DFT results

Compound  Space group  System  Functional  Atomic volume [Å³/atom]  observed
gray tin (Sn)  -  -  DFT-PBEsol  35  volume = 34.19 Å³/atom (diffraction)
LaBi2  Cmmm  -  MACE-MPA-0 (machine-learned potential)  33  -
CdSnSb2  R3m  +1.5% uniaxial strain along [1-100]  DFT-PBEsol  34  -
HfGeSi2S8  P3m1  -  DFT-r2SCAN  41  -
ordered Sn₀.₆₂₅Si₀.₃₇₅  #156  at 2 GPa  GFN1-xTB (tight binding)  28  -
Al₂GaP₂As  #44  -  DFT-PBEsol  21  -
tetragonal ZrOS  -  biaxial ε∥ = +0.75%, (001) plane  DFT-PBE  14  unstrained ZrOS (P213): volume = 15.40 Å³/atom (diffraction)
CuFeV₄O₁₂  #2  under uniaxial strain of -1% in the [100] direction  DFT (LDA)  12  -